DFT results

Formula	Space group	Functional	Formation energy [eV/atom]	measured
Be7SiN6	#7	r2SCAN	-1.2	-
Li2AlGe	F-43m	r2SCAN	-0.1	-
scandium hafnium carbide ScHf2C3	#139	r2SCAN	-0.8	-
cesium sodium aluminum fluoride Cs2NaAl3F12	#166	r²SCAN+rVV10	-3.7	-
intermetallic Pd8Pt11Zn5	#123	r2SCAN	-0.3	-
GeBr5Cl	#5	rev-vdW-DF2	-0.4	-
intermetallic Zr4Nb5Al3	#38	PBEsol	-0.2	-
BiTeCl	#59	r²SCAN+rVV10	-0.6	BiTeCl (P63mc): formation enthalpy -165.2 kJ/mol (298 K, from decomposition vapour pressure data)